First-principles data

1. ordered Mg0.5Zn0.5Te in P-4m2, (001) in-plane biaxial strain of -0.5%: PET-OMAD-S (machine-learned potential) directionally averaged lattice thermal conductivity κL at 300 K 10.62 W m-1 K-1, phonon thermal conductivity κph in the plane normal to c at 300 K 11.41 W m-1 K-1, c-axis lattice thermal conductivity at 300 K 9.015 W m-1 K-1, mean phonon thermal conductivity κph at 300 K, excluding phonon-isotope scattering 10.98 W m-1 K-1
2. InAlO3 in R3m: PW91 V/N 11.4 Å3/atom
3. cubic sodium tetraselenoantimonate, (001) in-plane biaxial strain of +1.5%: GW (G0W0 from PBE) computed band gap Eg 2.25 eV
4. rhombohedral sodium azide, at a pressure of 9 GPa: PET-OMat-S (machine-learned potential) lowest zone-center optical phonon frequency (negative if imaginary) 140.9 cm-1
5. ordered InSb0.75P0.25 in P-43m: GGA-PBEsol B0 47 GPa
6. PbMgSe2 in R-3m: GLLB-SC hole effective mass mh* harmonically averaged over directions 0.310 m_e
7. TaTl3O4 in I-43m: HSE06@PBE computed band gap Eg 3.35 eV
8. NiIrRu2 in P3m1: r²SCAN ΔEf 0.04 eV/atom
9. Cu2MoTi in P-6m2: GGA-PBE V/N 14.3 Å3/atom
10. CsCl-type rhodium aluminide, at a pressure of 3 GPa: PET-OMAD-S (machine-learned potential) B0 204 GPa
11. disodium telluride in Fm-3m, under uniaxial strain of -0.8% in the [110] direction: SCAN V/N 31.7 Å3/atom; vs lab value: unstrained Na2Te (Fm-3m): volume = 32.60 Å³/atom (diffraction)
12. ordered AlP0.75As0.25 in R3m: GGA-PBEsol ΔEf -0.53 eV/atom
13. Zr3YB8 in P6/mmm: GGA-PBEsol V/N 10.5 Å3/atom
14. rhombohedral perovskite potassium metaniobate, at a pressure of 2 GPa: optB88-vdW (remark: doubtful) hole effective mass mh* harmonically averaged over directions 1.724 m_e
15. aluminium nitride, at a pressure of 1.5 GPa: GGA-PBEsol cell length a 3.108 Å, lattice constant c 4.975 Å, crystal density 3.271 g/cc, ⟨dNN⟩ 1.888 Å, minimum distance from Al to its nearest neighbors 1.888 Å, distance from aluminum to the furthest atom in its first coordination sphere 1.900 Å; vs lab value: AlN (P63mc) at ambient pressure: density = 3.3 g/cm³ (ceramic, AlN > 97%); AlN (wurtzite, P63mc) at ambient pressure: a = 3.112 Å
16. YKS2 in R-3m: GGA-PBE computed band gap Eg 2.30 eV; vs lab value: YKS2 (R-3m): band gap = 4.01 eV (doped, band edge in photoluminescence excitation)